Calculated properties

CsC (space group Immm) by WC -> average volume per atom 33.2 Å3/atom
Ga2S2Se (space group Cc), -1% biaxial strain in the (001) plane by r²SCAN -> average volume per atom 22.9 Å3/atom
Nb₃CN₂ (space group I4/mmm) by GGA-PBEsol -> average volume per atom 10.7 Å3/atom
Ti₄WCu₃ (space group P4/mmm) by r²SCAN -> average volume per atom 14.8 Å3/atom
ZrScRh10 (space group C2/m), -2.25% uniaxial strain along [100] by GGA-PBEsol -> average volume per atom 14.3 Å3/atom
Pd₃PtAg₂S₆ (space group P3̄m1), 16 GPa by GGA-PBEsol -> average volume per atom 15.3 Å3/atom
CaMg₂Bi₂ (space group P3̄m1), 1 GPa by WC -> average volume per atom 28.9 Å3/atom [measured: CaMg2Bi2 (P-3m1) at ambient pressure: volume 29.76 Å³/atom (diffraction)]
chalcopyrite MgSiN₂, 10 GPa by LDA -> average volume per atom 9.9 Å3/atom
1T-HfSe2 (space group P-3m1) by rev-vdW-DF2 -> average volume per atom 24.9 Å3/atom
InGa₂SbAs₂ (space group Cm) by PET-OMat-S (machine-learned potential) -> average volume per atom 27.7 Å3/atom
AlNb2Ru3 (space group P4/mmm) by BEEF-vdW -> average volume per atom 15.3 Å3/atom
Ge₃Si (space group Pmma), (010)-plane biaxial strain: -3% by vdW-DF3-opt2 -> average volume per atom 21.3 Å3/atom